trigonal Al6PAs4Sb [P3m1, #156] | PET-OMat-S (machine-learned potential) | mean atomic volume 24.1 A^3/atom
trigonal Ga4NP3 [P3m1, #156] | GFN1-xTB (tight binding) | mean atomic volume 20.3 A^3/atom
Cs2ZnTiTe4 [I-42m] | HSE06 | mean atomic volume 38.1 A^3/atom
rhombohedral SnPb4S4Se [R-3m, #166], +1% (0001) biaxial strain | GAM | mean atomic volume 29.4 A^3/atom
rhombohedral Cu2PdLa [R3m, #160] | BLYP | mean atomic volume 20.9 A^3/atom
cubic ordered BaTa0.5Nb0.5O3 [Fm-3m, #225] | r2SCAN | mean atomic volume 13.8 A^3/atom
orthorhombic Al3Ru4Ge [Pmmm, #47] | HSE06 | mean atomic volume 13.1 A^3/atom
WNi4 [I4/m] | BLYP | mean atomic volume 12.3 A^3/atom [lab value: volume 11.67 Å³/atom (diffraction)]
tetragonal In4AgAu [P4/mmm, #123] | HSE06 | mean atomic volume 24.2 A^3/atom
hexagonal PdCo3Ni2 [P-6m2, #187] | r2SCAN | mean atomic volume 11.5 A^3/atom
B1 hafnium(III) nitride | r2SCAN | mean atomic volume 11.6 A^3/atom [lab value: volume 11.53 Å³/atom (diffraction)]
trigonal ordered Hf0.5Zr0.5Se1.5Te0.5 [P3m1, #156], -1% (0001) biaxial strain | r2SCAN+rVV10 | mean atomic volume 26.4 A^3/atom